First-principles data

Cd2SSe in P3m1 was studied in PBEsol, where its V/N equals 26.3 Å³ per atom.
Within r²SCAN, Mg₂Zn₂S₃Se in P3m1, No. 156 ((101̄0) biaxial strain, ε = +1.6%) is found to have a calculated minimum direct energy gap of 2.435 eV.
Within PBE, ZrSi₅N₈ in Pm, No. 6 is found to have a direction-averaged hole mass mh (harmonic mean) of 1.231 m₀.
Within PBEsol, vacancy-ordered double perovskite Cs₂SnCl₆ is found to have a V/N of 30.7 Å³ per atom. Experimentally, it has a volume of 30.77 Å³/atom (diffraction).
InGaPSb in Pmm2, No. 25 was studied in PET-OMat-S (machine-learned potential), where its V/N equals 28.2 Å³ per atom.
InGaAl3As5 in R3m (+1.5% biaxial strain in the (0001) plane) was studied in PBE, where its V/N equals 25.3 Å³ per atom.
Within PBE, In₂GaAlN₄ in P3m1, No. 156 (under uniaxial strain of +2.4% in the [0001] direction) (remark: doubtful: the gap is so narrow that the bands may be inverted) is found to have a direction-averaged hole mass mh (harmonic mean) of 0.211 m₀.
Y2TlP3 in P-6m2 was studied in r²SCAN (remark: doubtful: it includes the strain energy of another functional's geometry), where its E_form equals -0.92 eV/atom.
Ni₃Cu₃Sn₂ in Pmm2, No. 25 (uniaxially strained by +3.6% along [001], zero transverse strain) was studied in PBE, where its ⟨dNN⟩ equals 2.640 Å, its shortest Ni–neighbor distance in the first coordination shell equals 2.597 Å and its longest Ni–neighbour distance in the first coordination sphere equals 2.952 Å.
LaTiAl₂O₆ in R32, No. 155 (at the lattice parameters of LaYAl₂O₆) was studied in MACE-MPA-0 (machine-learned potential) (remark: without LO-TO splitting), where its top zone-centre optical mode equals 722 cm^-1.
Within r2SCAN+rVV10, PbSeO3 in P21/m (+1.6% biaxial strain in the (001) plane) is found to have an energy difference ΔE with respect to the unstrained lattice of 2.740 meV/atom and a mean in-plane stress σ∥ (positive = tensile) of 1.668 GPa.
Within PBEsol, inverse perovskite Ba₃PbO ((001) biaxial strain, ε = -2.4%) is found to have a V/N of 31.1 Å³ per atom. As measured, unstrained Ba3PbO (Pm-3m) has a volume of 32.54 Å³/atom (diffraction).